Computed values

## WFeB (Pnma)
r2SCAN results
largest atom-resolved magnetic moment: 2.00 μB
saturation magnetization: 0.00 T
absolute spin polarisation at the Fermi level: 0.0 %
E(lowest non-FM order) − E(FM): -64 meV per magnetic atom
measured: ordered moment 0.8 μB (for Fe, 8 K, neutron powder diffraction)